First-principles data

Calculations on monoclinic DyI3 (dysprosium(III) iodide) in C2/m, monoclinic with r2SCAN+rVV10 yield a volume of 42 Å^3/atom.

Calculations on C10H6N8 in P21/c with r2SCAN+rVV10 yield a volume of 10 Å^3/atom. When it is measured, the volume is 10.63 Å³/atom (173 K, diffraction).

With DFT (r2SCAN), we obtain for triclinic CuZr5S10 in P1, triclinic a volume of 22 Å^3/atom.

Calculations on orthorhombic CuPdRhSe4 in Imma, orthorhombic with DFT (r2SCAN) yield a volume of 20 Å^3/atom.

Calculations on orthorhombic YPd5As2 in Immm, orthorhombic with DFT (r2SCAN) yield a volume of 17 Å^3/atom.

With r2SCAN+rVV10, we obtain for cubic Cs2TaCl6 in Fm-3m, cubic a volume of 30 Å^3/atom. In experiments on it, the volume is 30.10 Å³/atom (200 K, diffraction).

With DFT (r2SCAN), we obtain for hexagonal Hf5Ge3 in P63/mcm, hexagonal a volume of 19 Å^3/atom.

With DFT (r2SCAN), we obtain for SrPd2In5 in Immm a volume of 24 Å^3/atom.